Simulation summary

When Fe2 Mn1 Ta3 (P4/mmm) is calculated with PBEsol+SOC (remark: doubtful), the total magnetic moment per atom is 0.29 μB/atom.
We ran DFT-HSE06 on Ti2FePd9 (P4/mmm) and found that its total magnetic moment per atom is 0.39 μB/atom.
When Co3Ni5 (I-4m2) is calculated with DFT-PBEsol, the total magnetic moment per atom is 1.04 μB/atom.
When F4 Tl2 V1 (I4/mmm) is calculated with DFT-r2SCAN, the total magnetic moment per atom is 0.43 μB/atom.
When Re4Fe2PtNi3 (P4mm) is calculated with DFT (LDA), the total magnetic moment per atom is 0.40 μB/atom.
When Co1 Ge1 Mn1 Rh1 (F-43m) is calculated with DFT-r2SCAN, the total magnetic moment per atom is 1.26 μB/atom. Experiment gives it a saturation moment per atom of 1.225 μB (LiMgPdSn-type (Y-type) cubic Heusler, 5 K, vibrating sample magnetometry up to 50 kOe).
We ran DFT (LDA) on VFeCoNi (Pmmm) (on the lattice of VFeCoAg) (remark: doubtful) and found that its total magnetic moment per atom is 0.46 μB/atom.
When A-type Tb2O3 (+1% biaxial strain in the (0001) plane) is calculated with DFT-HSE06, the total magnetic moment per atom is 2.40 μB/atom.
When Ba3 Fe1 O9 Sn2 (P-3m1) (+1.6% uniaxial strain along [11-20]) is calculated with LAK, the total magnetic moment per atom is 0.27 μB/atom.
When FeNi4 (I4/m) is calculated with BEEF-vdW, the total magnetic moment per atom is 1.02 μB/atom. In the lab, Fe0.2Ni0.8 (alloy, Fm-3m) shows a saturation moment per atom of 1.03 μB (magnetisation).
We ran DFT-HSE06 on CaFeSi2O6 (C2/c) (spins alternating (001) planes) and found that its total magnetic moment per atom is 0.00 μB/atom.
When beta-Ni2P2O7 is calculated with MS0, the total magnetic moment per atom is 0.36 μB/atom.
We ran vdW-DF-cx on TaMn2Ga (P4/mmm) (+2.4% biaxial strain in the (001) plane) and found that its total magnetic moment per atom is 0.49 μB/atom.
We ran DFT-PBEsol on Fe1 In1 O4 (I41md) and found that its total magnetic moment per atom is 0.00 μB/atom.
We ran DFT (LDA) on Co5Cu3 (R-3m) and found that its total magnetic moment per atom is 0.95 μB/atom.
We ran DFT-r2SCAN on Al1 B2 Fe2 (Cmmm) (+0.8% biaxial strain in the (001) plane) and found that its total magnetic moment per atom is 0.58 μB/atom. As measured, unstrained Al1 B2 Fe2 (orthorhombic Al1 B2 Fe2 type, Cmmm) has a saturation moment per atom of 0.5 μB (powder, SQUID magnetometry).
We ran HSEsol on Ba2 Co1 O2 S2 Zn1 (P3m1) (+1.2% biaxial strain in the (0001) plane) and found that its total magnetic moment per atom is 0.38 μB/atom.
When Al5 Cr2 V2 (Immm) is calculated with rVV10, the total magnetic moment per atom is 0.20 μB/atom.
We ran DFT-PBEsol on Ni7 Zr1 (P-6m2) and found that its total magnetic moment per atom is 0.14 μB/atom.
When Cl1 Gd1 O1 (P4/nmm) (+3% uniaxial strain along [001]) is calculated with DFT-HSE06, the total magnetic moment per atom is 2.33 μB/atom.
When Co5 Cu1 (Cmmm) is calculated with DFT-PBEsol, the total magnetic moment per atom is 1.34 μB/atom.
When Mn1 Sb2 Sr1 (P4/nmm) (-0.75% biaxial strain in the (001) plane) is calculated with DFT-PBEsol, the total magnetic moment per atom is 0.00 μB/atom.
When Mn1 Ni2 Pt1 W2 (P4mm) is calculated with SOGGA, the total magnetic moment per atom is 0.00 μB/atom.
We ran DFT (LDA) on S2 Se4 Ti2 V1 (P3m1) (on the lattice of TaTi2S2Se4) and found that its total magnetic moment per atom is 0.07 μB/atom.